Task: estimate the DFT (r2SCAN) result for the (010) facet of Ga4AlAs4Sb in No. 8 (film thickness 4.1 Å) (remark: doubtful: it includes the strain energy of another functional's geometry).
Answer: surface energy 0.55 J/m²

Q: What does DFT (PBEsol) give for TiRuO4 in No. 65?
A: The density of states within about 0.4 eV of the Fermi level is 0.660 states/eV per atom.

Q: What does DFT (PBE) give for MgBe3O4 in Cm?
A: The mean distance from Be to its 4 nearest neighbours is 1.711 Å and the mean distance from Mg to its 4 nearest neighbours is 1.888 Å.

Q: What does optB88-vdW give for IrPdGe in No. 129?
A: The density of states within about 0.4 eV of the Fermi level is 0.686 states/eV per atom.

Task: estimate the MACE-MPA-0 (machine-learned potential) result for LaSc2GaO6 in R3.
Answer: shear modulus (Hill average) 62.12 GPa, Young's modulus (Hill average) 163.1 GPa, elastic constant C11 265.4 GPa, elastic constant C12 131.9 GPa, elastic constant C13 85.06 GPa and elastic constant C33 198.5 GPa

Task: estimate the DFT (LDA) result for the (110) facet of ScInN2 in No. 123 (film thickness 9.2 Å).
Answer: ionization potential 4.02 eV

Task: estimate the MACE-MPA-0 (machine-learned potential) result for Ga4Sb3As in P-43m.
Answer: highest zone-centre vibration of the computed cell 218.2 cm⁻¹ and energy of mixing from GaAs and GaSb in the F-43m structure 15.70 meV/atom

Q: What does DFT (PBEsol) give for the (10-10) surface of TiNbRu4Al2 in R-3m (3.7 Å film)?
A: The mean distance to the nearest neighbour is 2.445 Å, the distance between the film's outermost nuclei is 2.630 Å and the shortest distance between two atoms is 2.222 Å.

Task: estimate the DFT (PBEsol) result for a film, in (010) orientation, of InAlN2 (film thickness ~12 Å, plane indexed on the ordered lattice).
Answer: electron affinity 4.22 eV

Task: estimate the DFT (PBEsol) result for the (100) facet of CoPtNi in No. 129 (film thickness 3.9 Å) (remark: doubtful).
Answer: net magnetic moment 0.99 μB per atom

In the lab, bulk SnO2 (rutile, P42/mnm) shows a band gap of 3.54 eV (298 K, direct).
Task: estimate the PBE+rVV10L result for a sheet of SnO2 in P-3m1 (2 layers).
Answer: theoretical band gap 2.22 eV

Experiment gives bulk PbSe (cubic, Fm-3m) a band gap of 0.28 eV (direct).
Task: estimate the HSE06@PBE result for the (110) facet of rock salt lead selenide (film thickness 4.4 Å).
Answer: theoretical band gap 2.09 eV

Experimentally, Al (Fm-3m) has a volume of 16.60 Å³/atom (diffraction).
Task: estimate the DFT (PBEsol) result for fcc aluminum.
Answer: volume 16.3 Å³ per atom

Q: What does DFT (PBEsol) give for Ta2Nb2AsP3 in Cm?
A: The theoretical band gap is 0.00 eV.

Task: estimate the DFT (r2SCAN) result for the (010) facet of β-platinum(II) iodide in No. 14 (film thickness 12.8 Å).
Answer: ionization potential 5.65 eV

Q: What does DFT (LDA) give for a nanosheet of rhombohedral molybdenum disulphide (number of layers: 3)?
A: The hole mass (harmonic mean over directions) is 0.719 m_e.

Task: estimate the DFT (PBEsol) result for GeSi3 in No. 160.
Answer: lattice constant a 3.880 Å, lattice constant c 18.99 Å, density 3.156 g/cm³, mean distance to the nearest neighbour 2.362 Å and shortest distance between two atoms other than H 2.349 Å

Task: estimate the PBE+D3(BJ) result for a nanosheet of CuAl2S4 in No. 160 (number of layers: 2).
Answer: density of states within about 0.2 eV of the Fermi level 0.303 states/eV per atom

Task: estimate the hybrid DFT (HSE06) result for a neutral gallium antisite on the indium site (GaIn) (next to 1 Ga and 3 S) in In2Ga2SSe3 in No. 156 (calculated in a cell of 32 atoms).
Answer: theoretical widest gap near the Fermi level 1.444 eV and theoretical gap between filled and empty levels 1.444 eV

Q: What does DFT (PBEsol) give for a (001) film of CoAl2 (about 8 Å thick, with Ti for the outermost Al)?
A: The net magnetic moment is 0.62 μB per atom.

Task: estimate the PET-OMat-S (machine-learned potential) result for the (100) facet of LaPdGa3 in No. 119 (film thickness 8.5 Å).
Answer: surface energy 0.90 J/m²

Task: estimate the DFT (PBE) result for the (100) facet of B31 nickel monosilicide (film thickness 7.8 Å).
Answer: density of states within about 0.2 eV of the Fermi level 0.558 states/eV per atom

Task: estimate the DFT (r2SCAN) result for BaPb3Ti4O12 in No. 107.
Answer: theoretical band gap 2.28 eV

Task: estimate the DFT (PBE) result for a neutral cadmium vacancy (VCd) (site 2 of 2) in CdZn3O4 in No. 8 (relative to the pure elements, supercell of 32 atoms).
Answer: formation energy 4.39 eV